With HSEsol, we obtain for MoLu$_{2}$O$_{6}$ (C2/c) a calculated least direct gap of 3.34 eV, a calculated band gap with spin-orbit coupling of 3.32 eV, a density of 8.40 g/cm³ and an energy above competing phases of -25 meV/atom.

Calculations on cristobalite-type germania (P4$_{1}$2$_{1}$2) with HSE06 yield a calculated least direct gap of 5.45 eV and a calculated band gap with spin-orbit coupling of 5.45 eV. Experiment gives GeO2 (rutile, P42/mnm) a band gap of 4.68 eV (10 K, optical absorption) and a band gap of 4.6 eV (single crystal, spectroscopic ellipsometry).

Calculations on La$_{2}$GeTe$_{4}$ (I$\bar{4}$2d) with HSE06 yield a calculated least direct gap of 1.31 eV.

With HSE06, we obtain for USc$_{2}$O$_{6}$ (P321) a calculated least direct gap of 3.93 eV.

With HSE06, we obtain for Sr2Cu2CoO2Se2 (I4/mmm) a calculated least direct gap of 2.32 eV.

With HSE06, we obtain for ZnMoO$_{4}$ (zinc molybdate) (P2/c) a calculated least direct gap of 3.49 eV. Measurements on ZnMoO4 (P2/c) find a band gap of 3.17 eV (powder, diffuse reflectance).

With HSE06, we obtain for Sn$_{2}$CaO$_{5}$ (Pbam) a calculated least direct gap of 4.09 eV, a calculated band gap with spin-orbit coupling of 3.97 eV, a density of 5.60 g/cm³ and an energy above competing phases of 29 meV/atom.

Calculations on Sr$_{2}$SiO$_{3}$Cl$_{2}$ (I4/m) with HSE06 yield a calculated least direct gap of 6.69 eV.

With HSE06, we obtain for MgSb$_{2}$Te$_{4}$ (R$\bar{3}$m) a calculated least direct gap of 0.60 eV.

Calculations on Sb$_{4}$Se$_{3}$S$_{3}$ (Pmc2$_{1}$) with HSE06+D3 yield a calculated least direct gap of 1.47 eV, a density of 5.66 g/cm³ and an energy above competing phases of 5 meV/atom. When Sb4Se3S3 (alloy, Pnma) is measured, the band gap is 1.33 eV (nanostructure, optical absorption).

Calculations on tetragonal magnesium cobalt hydride with HSE06 yield a calculated least direct gap of 2.61 eV.

With HSE06, we obtain for V$_{2}$MnO$_{5}$ (Cmcm) a calculated least direct gap of 3.60 eV, a density of 3.73 g/cm³ and an energy above competing phases of -26 meV/atom.

Calculations on M-type lutetium tantalate (C2/c) with HSE06 yield a calculated least direct gap of 5.91 eV, a density of 9.78 g/cm³ and an energy above competing phases of 8 meV/atom. In the lab, LuTaO4 (phase not stated) shows a density of 9.75 g/cm³.

Calculations on InHg$_{2}$CuSe$_{4}$ (I$\bar{4}$2m) with HSE06 yield a calculated least direct gap of 0.25 eV and a calculated band gap with spin-orbit coupling of 0.15 eV.

With HSE06+D3, we obtain for CaGe$_{2}$O$_{3}$ (Pnma) a calculated least direct gap of 3.08 eV, a calculated band gap with spin-orbit coupling of 2.93 eV, a density of 4.17 g/cm³ and an energy above competing phases of 233 meV/atom.

Calculations on A-lanthana with r2SCAN+rVV10 yield a calculated least direct gap of 4.29 eV. Measurements on La2O3 (C-form, Ia-3) find an optical gap of 5.6 eV (film, onset of strong absorption, UV absorption edge).